WVSeTe3 (space group P3m1, no. 156) by rev-vdW-DF2 => average volume per atom 24.0 Å³ per atom
NbRu2Al (space group P4/mmm) by revPBE => average volume per atom 15.0 Å³ per atom; vs measured: NbRu2Al (Fm-3m): volume 14.43 Å³/atom (diffraction)
CuAl4 (space group R-3m) by EAM (force field) => average volume per atom 15.7 Å³ per atom
Na (space group Im-3m) by LDA => average volume per atom 33.2 Å³ per atom; vs measured: volume 39.49 Å³/atom (293 K, diffraction)